Calculated properties

## ordered Hf<sub>0.5</sub>Zr<sub>0.5</sub>B in P4/mmm, same cell size and shape as HfZrC<sub>2</sub>
r2SCAN results
density of states within about 0.2 eV of the Fermi level: 0.484 states/eV per atom
mean Fermi velocity: 7.414 10⁵ m/s

## C<sub>5</sub>H<sub>5</sub>FIN in P2<sub>1</sub>/m, at p = 3 GPa
HSE06+D3 results
theoretical smallest direct gap: 2.887 eV

## C8H28F6N2O4V2 in P-1, at 0.5 GPa
PET-OMat-S+D3(BJ) (machine-learned potential) results
volume: 8.5 Å³ per atom

## CoO in F-43m, noncollinear tetrahedral spin configuration
PBEsol results
mean distance to the nearest neighbour: 1.884 Å

## ordered Hg<sub>0.5</sub>Mg<sub>0.5</sub>Te in P3m1
HSE06 results
remark: doubtful: it includes the strain energy of another functional's geometry
energy of formation: -0.64 eV per atom

## ZnS in P3m1
HSE06 results
theoretical smallest direct gap: 3.311 eV
measured: ZnS (zincblende, F-43m): band gap 3.7 eV (300 K)

## Cu<sub>6</sub>CaSi<sub>2</sub> in P4/mmm
PBEsol results
theoretical band gap: 0.00 eV

## Ga<sub>2</sub>Rh in Fm-3m
rSCAN results
density of states within about 0.2 eV of the Fermi level: 0.459 states/eV per atom
mean Fermi velocity: 8.752 10⁵ m/s

## C<sub>3</sub>HITe<sub>3</sub> in P2<sub>1</sub>/c, at p = 4 GPa
HSE06+D3(BJ) results
theoretical band gap: 0.95 eV

## InTlF<sub>6</sub> in R-3
SevenNet-0 (machine-learned potential) results
elastic constant C44: 26.94 GPa
Poisson's ratio (Hill average): 0.179
longitudinal speed of sound in a polycrystal: 2.708 km/s
transverse speed of sound in a polycrystal: 1.692 km/s
elastic Debye temperature: 217.5 K

## In<sub>5</sub>AuSc in P4/mmm, uniaxial [001] strain of -1%
PET-OMAD-S (machine-learned potential) results
energy relative to the unstrained cell: 0.190 meV/atom
uniaxial stress, positive in tension: -0.267 GPa

## H<sub>6</sub>SeSBr<sub>2</sub> in R3m, (0001)-plane biaxial strain: +1%
LDA results
remark: doubtful
hole mass (harmonic mean over directions): 0.821 m_e

## Zn<sub>7</sub>Pt in Fm-3m
r2SCAN results
lattice constant a: 7.660 Å
density: 9.648 g/cm³
mean distance to the nearest neighbour: 2.708 Å

## C18H4Cl4N4S4 in P-1
rVV10 results
remark: doubtful
mean electron mass: 1.11 electron masses

## InNbHfC in P-3m1
HSE06 results
remark: without LO-TO splitting
top optical phonon: 636 cm⁻¹

## ordered Sr<sub>2</sub>CaSn<sub>0.5</sub>Ge<sub>0.5</sub>Se<sub>4</sub> in C2/m, +2.4% [001]/[010] shear strain
r2SCAN results
remark: doubtful
hole mass (harmonic mean over directions): 0.775 m_e

## WS<sub>2</sub>, 2D sheet, biaxial strain ε<sub>∥</sub> = +1%
PET-OMat-S (machine-learned potential) results
remark: without LO-TO splitting
top optical phonon: 421 cm⁻¹

## C10H12N2 in P21/c, at 1 GPa
GW (G₀W₀@r²SCAN) results
theoretical smallest direct gap: 6.298 eV

## Y2C electride in R-3m, +0.75% biaxial strain in the (10-10) plane
r2SCAN results
volume: 23.4 Å³ per atom
measured: unstrained Y2C (R-3m): volume 22.71 Å³/atom (diffraction)

## SnMnGe in I4mm, 90° spiral magnetic order
PBEsol results
net moment: 0.00 μB per atom

## lithium aluminum selenide in #122
HSE06 results
theoretical smallest direct gap: 3.948 eV
measured: LiAlSe2 (Pna21): band gap 3.6 eV (powder, optical band gap)

## InGa2B2P5 in R3m
MACE-MPA-0 (machine-learned potential) results
remark: without LO-TO splitting
top optical phonon: 591 cm⁻¹

## stannite CdCu<sub>2</sub>GeTe<sub>4</sub>, (001)-plane biaxial strain: +1.2%
r2SCAN results
remark: doubtful: the gap is so narrow that the bands may be crossed or inverted
theoretical band gap: 0.11 eV

## RhAgCs<sub>2</sub>Cl<sub>6</sub> in Fm-3m
OFR2 results
mean electron mass: 0.44 electron masses